With GGA-PBEsol, we obtain for P substituting for O in pyrite-type SnO2 in Pa-3 (1 in 16) (remark: doubtful) a calculated widest band gap in the vicinity of the Fermi level of 0.472 eV. Measurements on undoped SnO2 (phase not stated) find a band gap of 3.6 eV (bulk, approximate).
Calculations on Na4RuH6 in R-3c with GGA-PBEsol yield a calculated widest band gap in the vicinity of the Fermi level of 1.967 eV and a calculated energy gap between occupied and unoccupied states of 1.967 eV.
Calculations on CsAuF₄ in C2/m with DFT-LDA yield a calculated widest band gap in the vicinity of the Fermi level of 2.351 eV and a calculated energy gap between occupied and unoccupied states of 2.351 eV.
With GGA-PBEsol, we obtain for the Ta_Ca defect in powellite (CaMoO₄) (1 in 4) (remark: doubtful: the moment doesn't fit the electron count, so bands are partly filled on this k-mesh) a calculated widest band gap in the vicinity of the Fermi level of 2.348 eV and a calculated energy gap between occupied and unoccupied states of 0.000 eV. In the lab, undoped CaMoO4 (tetragonal scheelite, I41/a) shows a band gap of 4.5 eV (single crystal, optical absorption).
With DFT-LDA, we obtain for the Ag_Cu defect in Cu₂Al₂Se₃Te in C2 (12.5% Ag) a calculated widest band gap in the vicinity of the Fermi level of 0.783 eV and a calculated energy gap between occupied and unoccupied states of 0.783 eV.
With DFT-LDA, we obtain for the W_Ga defect in WZ GaAs (1 in 24) (remark: doubtful: the moment doesn't fit the electron count, so bands are partly filled on this k-mesh) a calculated widest band gap in the vicinity of the Fermi level of 0.339 eV and a calculated energy gap between occupied and unoccupied states of 0.000 eV. When undoped GaAs (phase not stated) is measured, the band gap is 1.4 eV (direct, absorption edge).
With r²SCAN, we obtain for the Cd_Tl defect in KTl₂TaSe₄ in I4̄2m (25% Cd) (remark: doubtful) a calculated widest band gap in the vicinity of the Fermi level of 0.672 eV.
With HSE12s, we obtain for H substituting for O (next to 1 Ga and 2 Sc) in ScGaO3 in C2/c (1 in 24) a calculated widest band gap in the vicinity of the Fermi level of 4.253 eV, a calculated energy gap between occupied and unoccupied states of 1.270 eV, a total magnetization of the cell of 1 μB and a largest local magnetic moment (spin contribution) of 0.114 μB.
With r²SCAN, we obtain for the Sr_Ca defect (site 1 of 2) in Ca₄SnTe₅ in I4/mmm (12.5% Sr) a calculated widest band gap in the vicinity of the Fermi level of 0.896 eV and a calculated energy gap between occupied and unoccupied states of 0.896 eV.
Calculations on a neutral Na vacancy (site 1 of 2) in Na2PbMnBr6 in R3 (30-atom cell) with HSE yield a calculated widest band gap in the vicinity of the Fermi level of 3.494 eV, a calculated energy gap between occupied and unoccupied states of 0.000 eV, a total magnetization of the cell of 14 μB and a largest local magnetic moment (spin contribution) of 4.557 μB.
Calculations on Mg₇CdGe₄O₁₆ in C222₁ (middle pair) with PBE0+SOC yield a calculated widest band gap in the vicinity of the Fermi level of 5.220 eV and a calculated energy gap between occupied and unoccupied states of 5.220 eV.
Calculations on the Ga_Si defect (site 3 of 3) in Si₇CGe₆ in R3 (1 in 14) with MS2 yield a calculated widest band gap in the vicinity of the Fermi level of 0.758 eV and a calculated energy gap between occupied and unoccupied states of 0.000 eV.